LaPtAs (space group P63/mmc) by r2SCAN → Drude plasma energy (mean over directions) 1.942 eV, Drude plasma energy (in the basal plane) 2.217 eV, Drude plasma energy (along c) 1.217 eV, resistivity times mean free path, ρλ (mean over directions) 57.52 10⁻¹⁶ Ω m², resistivity times mean free path, ρλ (in the basal plane) 46.09 10⁻¹⁶ Ω m², resistivity times mean free path, ρλ (along c) 114.2 10⁻¹⁶ Ω m²
hexagonal Pt2Cu3Al3 (space group #189), at the lattice parameters of Ni2Cu3Al3 by PBEsol → density of states within about 0.2 eV of the Fermi level 0.252 states/eV per atom
monoclinic ScAl3GeO8 (space group #8) by LDA → electron effective mass 0.69 m_e
Ba2CuAgCd2S5 (space group Cm) by MACE-MPA-0+D3(BJ) (machine-learned potential) → lowest optical phonon at the zone centre (negative if imaginary) 41.65 cm⁻¹
orthorhombic TaPd2 (space group #63) by HISS (remark: doubtful) → density of states within about 0.4 eV of the Fermi level 0.298 states/eV per atom
hexagonal Ti6Se5O (space group #189) by PBEsol → density of states within about 0.4 eV of the Fermi level 0.338 states/eV per atom, shear modulus (Hill average) 87.00 GPa, Young's modulus (Hill average) 216.1 GPa, highest zone-centre vibration of the computed cell 364.7 cm⁻¹, Poisson's ratio (Hill average) 0.242, longitudinal speed of sound in a polycrystal 6.383 km/s
trigonal Mg3Pb3Se5Te (space group #156) by PET-OMAD-S (machine-learned potential) (remark: without LO-TO splitting) → highest zone-center phonon 289 cm-1
monoclinic Al2GeSi (space group #8) by LDA (remark: doubtful) → mean Fermi velocity 8.779 10⁵ m/s
tetragonal Ti3GaN (space group #127) by PBEsol → formation energy -1.11 eV/atom
tetragonal BaMgAsF (space group #129) by TM → volume 22.6 Å³/atom
SrPtZn2Si (space group I4mm) by PBEsol → elastic constant C33 140.9 GPa, elastic constant C44 39.95 GPa, Drude plasma energy (mean over directions) 4.926 eV, Drude plasma energy (in the basal plane) 4.457 eV, Drude plasma energy (along c) 5.750 eV, resistivity times mean free path, ρλ (mean over directions) 15.94 10⁻¹⁶ Ω m²
rhombohedral Ga2TeSe (space group #160) by rev-vdW-DF2 → theoretical smallest direct gap 0.284 eV [experiment: GaTe0.5Se0.5 (alloy, monoclinic, C2/m): band gap 1.8 eV (nanostructure, photoluminescence)]
tetragonal Hg4SSeTe2 (space group #121), +2.4% uniaxial strain parallel to [110] by HSE06 → energy relative to the unstrained cell 1.847 meV/atom, uniaxial stress, positive in tension 1.076 GPa
tetragonal Na2PdH4 (space group #139) by SevenNet-l3i5 (machine-learned potential) → formation energy -0.24 eV/atom
trigonal CsCdBiBr6 (space group #149) by r2SCAN → volume 42.0 Å³/atom
orthorhombic FeO (space group #63) by PBEsol → volume 10.8 Å³/atom [experiment: FeO (R-3m): volume 10.04 Å³/atom (12 K, diffraction)]
monoclinic CaO2 (space group #15), +2% uniaxial strain parallel to [010] by r2SCAN → volume 12.4 Å³/atom
CsTlLi2Sn2S4 (space group Cm) by PBEsol → formation energy -0.82 eV/atom
orthorhombic Cu3TiS2Te2 (space group #35) by HSE06 (remark: doubtful: it includes the strain energy of another functional's geometry) → formation energy -0.60 eV/atom
Na2ZrO3 (space group C2/c), on the lattice of Na2TiO3 by r2SCAN → lowest optical phonon at the zone centre (negative if imaginary) 133.3 cm⁻¹, mean electronic relative permittivity 2.975, long-wavelength refractive index (mean over directions) 1.725 [experiment: unstrained Na2ZrO3 (C2/c): refractive index 1.72 (at 589 nm, least principal value)]
rhombohedral Cr4Te3Se5 (space group #146) by r2SCAN → formation energy -0.46 eV/atom
tetragonal MgNi2Ga (space group #123), at the lattice parameters of MgPd2Ga by HISS (remark: doubtful: it relaxed to a cell whose proportions differ from the given one's by over 8%) → density of states within about 0.2 eV of the Fermi level 0.208 states/eV per atom, spin polarisation near the Fermi level -5.39 %, largest spin moment on one atom 0.784 μB
tetragonal In2SnS (space group #122) by r2SCAN → density 5.078 g/cm³, mean distance to the nearest neighbour 2.696 Å, lattice constant a 6.236 Å, lattice constant c 12.79 Å, mean distance from the S site to its 4 nearest neighbours 2.667 Å
hexagonal CsY2TlS4 (space group #187) by HSE06+BSE → refractive index at 589 nm with excitons 2.630
cubic W2CrFe (space group #225) by PBEsol+DMFT → largest lasting moment of a d shell in the paramagnet 1.489 μB, largest instantaneous moment of a d shell 2.128 μB
orthorhombic Ge3Si3C2 (space group #25), under 6 GPa pressure by GFN1-xTB (tight binding) → volume 16.3 Å³/atom
tetragonal InGa4P5 (space group #119) by HSEsol → theoretical band gap 2.10 eV
tetragonal Ga4NAs2Sb (space group #121), under 0.5 GPa pressure by LDA → volume 19.9 Å³/atom
ScYN2 (space group P4/nmm) by LDA → formation energy -2.14 eV/atom
SrNi (space group P63/mmc) by SevenNet-0 (machine-learned potential) → shear modulus (Hill average) 14.58 GPa, Young's modulus (Hill average) 39.17 GPa, elastic constant C11 55.53 GPa, elastic constant C12 29.40 GPa, elastic constant C13 34.07 GPa, elastic constant C33 74.39 GPa
ScInN2 (space group C2/m), +1.2% uniaxial strain along [001] by PET-OMat-S (machine-learned potential) → energy relative to the unstrained cell 1.329 meV/atom, uniaxial stress, positive in tension 2.862 GPa
cubic PbZn3S4 (space group #215) by r2SCAN → volume 23.1 Å³/atom